Formula	Space group	System	Functional	Remark	Result	experiment
LiAuPbAl	F$\bar{4}$3m	-	PBE+D3(BJ)	-	V/N 19.9 Å^3/atom	-
NaGa4	I4/mmm	-1.2% biaxial strain in the (001) plane	PBE+D3(BJ)	-	V/N 19.3 Å^3/atom	unstrained NaGa4 (I4/mmm): volume = 20.17 Å³/atom (diffraction)
scandium phosphate (ScPO$_{4}$)	I$\bar{4}$	+0.8% biaxial strain in the (001) plane	PET-OMAD-S (machine-learned potential)	without LO-TO splitting	highest-frequency Γ mode without LO–TO splitting 1060 cm⁻¹	-
VCrH	Cm	+1.5% biaxial strain in the (001) plane	PET-MAD-S 1.6 (machine-learned potential)	-	V/N 9.0 Å^3/atom	-
In$_{2}$BSb$_{3}$	Imm2	-	GGA-PBE	-	V/N 29.7 Å^3/atom	-
Mg$_{6}$ZnSn	P4/mmm	on the lattice of Mg6HgSn	DFT-LDA	-	calculated energy gap 0.00 eV	-
Mo$_{2}$WS$_{9}$	P$\bar{3}$m1	-	GGA-PBEsol	-	formation enthalpy -0.03 eV per atom	-
V$_{4}$CN$_{3}$	Pm$\bar{3}$m	-	RPBE	-	bulk elastic modulus 299 GPa	-
Y$_{2}$AlN$_{3}$	P6$_{3}$mc	-	PBE0@PBE	-	calculated direct band gap 4.047 eV	-
ferroelectric orthorhombic hafnium oxide	-	-2.4% uniaxial strain along [010], other dimensions held	HSE06@PBE	-	calculated direct band gap 6.497 eV	unstrained HfO2 (monoclinic, P21/c): smallest direct gap = 5.61 eV (powder, 300 K, diffuse reflectance)
In$_{2}$GaAlP$_{4}$	Cm	on the lattice of In2GaAlAs4	r2SCAN+D3(BJ)	-	hole effective mass (harmonic mean over directions) 0.183 m0	-
α-NaOH	Cmcm	+4.5% biaxial strain in the (001) plane, other dimensions held	SCAN	-	conduction-band effective mass 0.52 m0	-
In	Im-3m	-	GGA-PBE	-	crystallographic density D$_{x}$ 6.834 g/cm3; mean nearest-neighbour distance 3.309 angstrom; lattice parameter a 3.821 angstrom; average nearest-neighbor distance at the 8-coordinate In site 3.309 angstrom	In (distorted ccp, I4/mmm): density = 7.31 g/cm³
Sc4InBP6	P3m1	-	r2SCAN meta-GGA	-	V/N 22.5 Å^3/atom	-
anti-NiAs-type rhodium monoboride	-	-	DFT-LDA	-	density of electronic states g(E) within roughly 0.2 eV on either side of the Fermi level 0.128 states/eV per atom	-
AlTaO4	Pbcn	-	HSE06 hybrid DFT	-	calculated energy gap 4.93 eV	-
lanthanum yttrium oxide (LaYO$_{3}$)	P3m1	at 5 GPa	GGA-PBEsol	without LO-TO splitting	highest-frequency Γ mode without LO–TO splitting 507 cm⁻¹	-
zirconium silicate (ZrSiO$_{4}$)	F$\bar{4}$3m	-1.5% biaxial strain in the (110) plane, other dimensions held	DFT-LDA	-	calculated energy gap 4.91 eV	unstrained ZrSiO4 (I41/amd): band gap = 7.1 eV (estimate from synchrotron-excited luminescence spectra)
HfVO4	I-4m2	-2% biaxial strain in the (001) plane	GGA-PBE	-	spin polarization near the Fermi level 98.85 %; largest local spin magnetic moment μ$_{spin}$ 1.031 μ_B; strain-induced change in total energy 9.045 meV/atom; direction-averaged in-plane stress σ$_{ip}$ (positive for tension) -5.451 GPa	-
Hf$_{4}$Sn$_{2}$SiGeO$_{16}$	P$\bar{4}$m2	+1.6% uniaxial strain along [110]	GGA-PBEsol	-	V/N 12.2 Å^3/atom	-
NbMnFe$_{4}$	P$\bar{6}$m2	-	PET-OMat-S (machine-learned potential)	-	polycrystalline shear modulus in the Voigt-Reuss-Hill approximation 62.18 GPa; Hill-averaged Young's modulus 156.1 GPa; elastic tensor component C$_{11}$ 195.6 GPa; elastic tensor component C$_{12}$ 56.05 GPa; elastic tensor component C$_{13}$ 57.79 GPa; elastic tensor component C$_{33}$ 224.0 GPa	-
Ta$_{3}$VO$_{10}$	Pm	-	r2SCAN+D3(BJ)	-	V/N 13.3 Å^3/atom	-
Cd5S3Se2	R3m	+2% biaxial strain in the (0001) plane, other dimensions held	r2SCAN meta-GGA	without LO-TO splitting	highest-frequency Γ mode without LO–TO splitting 278 cm⁻¹	-
Sr3Hf2SnO9	P4/mmm	at 2.5 GPa	r2SCAN meta-GGA	-	conduction-band effective mass 0.44 m0	-